Crystal & Symmetry & Case & Functional & Mean atomic volume [Å3/atom] & lab value \\
\hline
rhombohedral Li$_2$HCl & R$\bar{3}$m & - & PBEsol & 13 & - \\
triclinic C$_{23}$H$_{25}$NO$_4$ & P$\bar{1}$ & - & PET-MAD-S 1.6+D3(BJ) (machine-learned potential) & 9 & volume 9.66 Å³/atom (173 K, diffraction) \\
monoclinic Ba$_6$Sr$_5$CaMg$_4$ & C2/m & (010)-plane biaxial strain: +2% & r2SCAN & 50 & - \\
tetragonal Co$_5$Ni$_3$ & I$\bar{4}$m2 & - & PBEsol & 10 & - \\
monoclinic Sc$_4$AsSb$_2$Bi & P2/m & under 1.5 GPa & PET-MAD-S 1.6 (machine-learned potential) & 24 & - \\
tetragonal NiPt$_5$Zn$_4$ & P4/mmm & - & r2SCAN+rVV10 & 14 & - \\
orthorhombic VW & Cmmm & - & MACE-MPA-0 (machine-learned potential) & 15 & - \\
tetragonal Rb$_2$CoF$_4$ & I4/mmm & - & PET-OMat-S (machine-learned potential) & 18 & - \\
tetragonal CuAl$_2$PSe$_2$ & I$\bar{4}$m2 & - & PBEsol & 21 & - \\
kesterite-type Cu$_2$ZnSnS$_4$ & - & - & r2SCAN & 20 & volume 20.02 Å³/atom (293 K, diffraction) \\
orthorhombic Y$_2$TaN$_3$O & Immm & under 15 GPa & r2SCAN+D3(BJ) & 13 & - \\
tetragonal Ru$_4$Zn$_3$Sn & I4/mmm & - & SCAN+rVV10 & 14 & - \\
trigonal HfZrNi$_2$Au$_2$Al$_2$ & P3m1 & - & MS-PBEl & 16 & - \\
orthorhombic C$_{18}$Br$_6$ & Fdd2 & under 1.5 GPa & r2SCAN+D3(BJ)-ATM & 18 & C18Br6 (Fdd2) at ambient pressure: volume 19.28 Å³/atom (150 K, diffraction) \\
orthorhombic Y$_3$Pt$_3$Sn & Cmcm & - & MACE-MPA-0 (machine-learned potential) & 23 & - \\
B5PBi2Sb2 & I-4m2 & - & PET-OMAD-S (machine-learned potential) & 17 & - \\
rhombohedral AuSnBi & R$\bar{3}$m & - & rVV10 & 29 & - \\
orthorhombic Rh$_2$NiCuAl$_4$ & Amm2 & under 5 GPa & PBEsol & 12 & - \\
cubic PuRu$_3$C & Pm$\bar{3}$m & - & MS-PBEl & 14 & - \\
monoclinic CuCd$_2$ScTe$_4$ & C2 & - & r2SCAN & 33 & - \\
cubic Pb$_3$MgO & Pm$\bar{3}$m & - & MACE-MPA-0 (machine-learned potential) & 26 & - \\
rhombohedral W$_3$Co$_3$Al$_2$ & R32 & - & N12 & 13 & - \\
monoclinic C$_4$H$_{16}$Cl$_4$FeN$_2$ & P2$_1$/c & under 0.5 GPa & rVV10 & 11 & C4H16Cl4FeN2 (P21/c) at ambient pressure: volume 11.92 Å³/atom (173 K, diffraction) \\
monoclinic RbKAuP & P2$_1$/m & - & r2SCAN & 30 & - \\
MgIn2Se2Te2 & C2 & - & HSE06 & 33 & - \\
C6H14Se5 & C2 & at 3 GPa & rVV10 & 11 & - \\
tetragonal ordered Ge$_{0.5}$Si$_{0.5}$O$_2$ & P$\bar{4}$2$_1$m & (100)-plane biaxial strain: -0.8% & PBEsol & 9 & - \\
orthorhombic Li$_9$BiSb$_2$ & Immm & (001)-plane biaxial strain: -0.75% & HSE06 & 17 & - \\
orthorhombic Mg$_2$Pb$_3$S$_3$Se$_2$ & Imm2 & (001)-plane biaxial strain: +2% & r2SCAN & 25 & - \\
monoclinic C$_5$H$_5$BrIN & P2$_1$/m & - & HSE06+D3 & 15 & - \\
hexagonal ZrAgAl & P$\bar{6}$2m & - & PET-OMAD-S (machine-learned potential) & 18 & - \\
ZnHg4SeTe4 & Imm2 & - & PET-OMAD-S (machine-learned potential) & 32 & - \\